At the HSE06+D3 level, ThCoCl₆ (space group No. 15) shows a calculated lowest direct bandgap of 4.31 eV and a crystallographic density Dx of 4.29 g/cm³.
According to AFQMC on the volume (with the RPA's size correction and r2SCAN+rVV10's curve), rock-salt CsH (space group Fm-3m) has an equilibrium volume V0 from auxiliary-field QMC of 31.30 A^3/atom and a bulk modulus from auxiliary-field quantum Monte Carlo of 11 GPa. In the lab, CsH (Fm-3m) shows a volume of 32.40 Å³/atom (diffraction) and a bulk modulus of 8.1 GPa (Equation of state fit to V(P) over 0-0.8 GPa).